Calculations on Ca4P2O (I4/mmm) with r2SCAN yield a volume per atom of 21.6 Å^3/atom. With r2SCAN, we obtain for tetragonal BCoMn (P4/mbm) a volume per atom of 9.4 Å^3/atom. Experiment gives TlF (Pma2) a volume of 20.52 Å³/atom (diffraction). Calculations on cubic TlF (thallous fluoride) (P2_13) with PBE yield a volume per atom of 24.8 Å^3/atom. With r2SCAN+rVV10, we obtain for rhombohedral C2Li2O6Zn (R-3) a volume per atom of 8.9 Å^3/atom.